Calculated properties

Within SCAN, RhAs3 (space group Im-3) is found to have a length of lattice vector a of 8.458 Å. When RhAs3 (Im-3) is measured, a = 8.443 Å.
monoclinic lithium metazirconate (space group #15) (on the r2SCAN structure) was studied in diffusion Monte Carlo, where its cohesion energy equals 5.97 eV per atom.
Within DFT (LDA), L21 Ni2TiGa is found to have a m_spin(Ni) of 0.00 μ_B and a m_spin(Ti) of 0.00 μ_B.
Within revTPSS, Ti3GeC2 MAX phase is found to have a heat of formation of -0.98 eV per atom.
Within DFT (LDA), rock-salt sodium bromide (space group #225) is found to have a mean atomic volume of 24.2 Å³/atom. In the lab, it shows a volume of 26.64 Å³/atom (diffraction).
wurtzite BeO (space group P63mc) was studied in r2SCAN+rVV10, where its sound velocity, longitudinal equals 12.2 km s⁻¹, its transverse sound velocity vt equals 7.41 km s⁻¹ and its θD equals 1284 K. Experimentally, it has a longitudinal speed of sound of 12.16 km/s (298 K), a transverse speed of sound of 7.3 km/s and a Debye temperature of 1173 K.
Within DFT-PBEsol, Cu3Au-type CrPt3 is found to have a mean atomic volume of 14.4 Å³/atom. As measured, CrPt3 (Pm-3m) has a volume of 14.52 Å³/atom (diffraction).
Within HSE06+D3, Cu3N (space group Pm-3m) is found to have a theoretical band gap Eg of 0.79 eV. As measured, Cu3N (Pm-3m) has a band gap of 1.75 eV.
spinel cadmium indium oxide was studied in r2SCAN+D3, where its heat of formation equals -1.73 eV per atom.
dicalcium ferrite (Ca2Fe2O5) (space group #62) was studied in r2SCAN+rVV10, where its cohesion energy equals 5.64 eV per atom.
Heusler Pd2HfIn was studied in r2SCAN0, where its total magnetic moment per atom equals 0.00 Bohr magnetons per atom.
Within SCAN, rock-salt zirconium monocarbide (space group #225) is found to have a bulk modulus B of 230 GPa. Measurements on it find a bulk modulus of 220 GPa (single crystal, 298 K).
Within DFT-PBEsol, Heusler Ni2NbGa is found to have a mean atomic volume of 12.9 Å³/atom.
Within vdW-DF-cx, BGO (BGO) is found to have a polycrystalline shear modulus G of 43.8 GPa, a polycrystalline Young's modulus E of 105 GPa, an aggregate Poisson's ratio of 0.198, an elastic constant C11 of 120 GPa, an elastic constant C12 of 26.8 GPa and an elastic constant C13 of 26.8 GPa. Measurements on it find a C11 of 115.8 GPa (single crystal, 298 K) and a C12 of 27 GPa (single crystal, 298 K).
C15 HfMo2 was studied in PBE+D3, where its heat of formation equals -0.14 eV per atom. Experiment gives HfMo2 (Fd-3m) a formation enthalpy of -19.2 kJ/mol (powder, high-temperature direct synthesis calorimetry).
Mg3Al2Si3O12 (space group #230) was studied in DFT-PBEsol, where its length of lattice vector a equals 11.475 Å. Measurements on Mg3Al2Si3O12 (Ia-3d) find a = 11.459 Å (pyrope, synthetic end member).